When LiMg10Pb (P-62m, No. 189) is calculated with DFT (PBE), the D(E) averaged from about 0.4 eV below to about 0.4 eV above E_F is 0.369 states/eV per atom. When alpha-cristobalite-like carbon dioxide (P41212, No. 92) is calculated with GW (G₀W₀@PBE), the theoretical energy gap is 9.78 eV. When GeO4Sn3 (P4mm, No. 99) is calculated with rev-vdW-DF2, the V/N is 17.0 Å³/atom. We ran PBE+D3(BJ) on 4H-tin diselenide and found that its V/N is 25.5 Å³/atom. Experiment gives SnSe2 (P-3m1) a volume of 25.73 Å³/atom (diffraction). When BaO6PbZr2 (P4/mmm, No. 123) (-4.5% uniaxial strain along [110], other dimensions held) is calculated with revPBE, the harmonic mean of the directional hole effective masses is 1.545 m₀, the total energy per atom referenced to zero strain is 26.25 meV/atom and the uniaxial stress (tension positive) is -12.90 GPa. When SeZr (P63/mmc, No. 194) (on the lattice of ZrTe) is calculated with DFT (PBEsol) (remark: without LO-TO splitting), the highest Γ-point phonon frequency is 145 cm⁻¹. We ran DFT (PBEsol) on KNa3In2Al2 (P-4m2) (+0.5% uniaxial strain along [110]) and found that its mean ε_trans is -0.133 %. We ran DFT (PBEsol) on AgAu2Co (C2/m, No. 12) (+1.6% uniaxial strain along [100]) and found that its V/N is 15.5 Å³/atom. When Ge3Br2I4 (P-3m1) is calculated with DFT-LDA, the bulk elastic modulus is 21 GPa. When As3Cd4Cu (P-6m2, No. 187) is calculated with PET-OMat-S (machine-learned potential), the heat of formation is 0.10 eV per atom. We ran DFT (r2SCAN) on GeSiTa6 (Pm-3, No. 200) (+1% biaxial strain in the (001) plane) and found that its ρ is 14.44 g/cc, its average nearest-neighbor distance is 2.629 Å, its smallest first-neighbour distance of germanium is 2.864 Å, its longest Ge bond length in the first coordination shell is 2.896 Å and its strain perpendicular to the (001) plane is -0.757 %. When zinc-blende GeSi is calculated with GW (G₀W₀@PBEsol), the theoretical direct band gap is 2.554 eV. When cubic Laves phase Al2Lu (Fd-3m, No. 227) is calculated with DFT (PBE), the V/N is 19.4 Å³/atom. We ran bond-order (force field) on Cd8Se3Te5 (Pm, No. 6) (Pm order with 54% unlike pairs) and found that its energy difference ΔE with respect to the Pm arrangement having 46% dissimilar-atom pairs is -4.153 meV/atom. When CdS3Se3Zn5 (Cm, No. 8) (-1.5% biaxial strain in the (100) plane) is calculated with PW91, the effective mass of electrons is 0.14 m₀. We ran HSE06@PBE on Mo3S8W (Pmm2, No. 25) (+1% biaxial strain in the (010) plane) and found that its theoretical direct band gap is 1.979 eV. We ran PET-OMat-S (machine-learned potential) on TiSi (Cmmm) and found that its V/N is 14.6 Å³/atom. We ran DFT (PBE) on Heusler MnNi2Sb (Fm-3m) and found that its magnetic moment is 0.99 μ_B/atom. When MnNi2Sb (Fm-3m) is measured, the saturation moment per atom is 0.925 μB (low-temperature magnetization). When Ag6InSn (P4/mmm, No. 123) (-1.5% biaxial strain in the (001) plane) is calculated with DFT (r2SCAN), the lattice parameter a is 5.833 Å, the unit-cell edge length c is 4.353 Å, the ρ is 9.875 g/cc, the average nearest-neighbor distance is 2.907 Å, the smallest first-neighbour distance of silver is 2.898 Å and the longest Ag bond length in the first coordination shell is 3.007 Å. When Al2NP (R3m, No. 160) (-0.75% biaxial strain in the (0001) plane) is calculated with revPBE (remark: without LO-TO splitting), the highest Γ-point phonon frequency is 622 cm⁻¹. When AuGaMg (P-62m, No. 189) is calculated with SevenNet-0 (machine-learned potential), the heat of formation is -0.30 eV per atom. We ran GFN1-xTB (tight binding) on a 2D sheet of Mo2S3Se (-1.5% uniaxial strain along a shortest lattice vector) and found that its theoretical energy gap is 1.35 eV. We ran PET-OMat-S (machine-learned potential) on HgMnO4Pb2 (P4/mmm, No. 123) (at 2.5 GPa) and found that its V/N is 17.0 Å³/atom. When gamma-titanium aluminide is calculated with MEAM (force field) (remark: without LO-TO splitting), the highest Γ-point phonon frequency is 387 cm⁻¹.